First-principles data

When the hafnium silicide Hf2Si (I4/mcm) (+2% uniaxial strain along [110], other dimensions held) is calculated with r2SCAN (remark: without LO-TO splitting), the highest zone-center phonon frequency is 341 cm⁻¹.

When Al3BN2P2 (Cm) is calculated with PET-OMat-S (machine-learned potential) (remark: without LO-TO splitting), the highest zone-center phonon frequency is 746 cm⁻¹.

We ran rVV10 on Ti2HfS5Se (P3m1) (remark: without LO-TO splitting) and found that its highest zone-center phonon frequency is 342 cm⁻¹.

When intermetallic MoNi5 (Cmmm) is calculated with r2SCAN (remark: without LO-TO splitting), the highest zone-center phonon frequency is 271 cm⁻¹.

When Ag3NbS2Te2 (C2) is calculated with r2SCAN (remark: without LO-TO splitting), the highest zone-center phonon frequency is 397 cm⁻¹.

We ran PBEsol on In2SnS (I-42d) (+2.25% uniaxial strain along [110], other dimensions held) (remark: without LO-TO splitting) and found that its highest zone-center phonon frequency is 219 cm⁻¹.

When intermetallic Nb2W5 (R-3m) is calculated with PET-MAD-S 1.6 (machine-learned potential) (remark: without LO-TO splitting), the highest zone-center phonon frequency is 207 cm⁻¹.

When NbWIr6 (P-6m2) is calculated with PBEsol (remark: without LO-TO splitting), the highest zone-center phonon frequency is 223 cm⁻¹.

When intermetallic Ag2In (Cmcm) (-0.75% biaxial strain in the (001) plane) is calculated with HSE06 (remark: without LO-TO splitting), the highest zone-center phonon frequency is 153 cm⁻¹.

When the indium lead bromide In2PbBr6 (R3) is calculated with r²SCAN+D3(BJ) (remark: without LO-TO splitting), the highest zone-center phonon frequency is 228 cm⁻¹.

When the francium potassium fluoride FrK2F3 (P-3m1) is calculated with PBEsol (remark: without LO-TO splitting), the highest zone-center phonon frequency is 268 cm⁻¹.

When thorianite (ThO2) (at 12 GPa) is calculated with PBEsol (remark: without LO-TO splitting), the highest zone-center phonon frequency is 487 cm⁻¹. When ThO2 (Fm-3m) at ambient pressure is measured, the highest zone-centre phonon is 465.7 cm⁻¹ (Raman).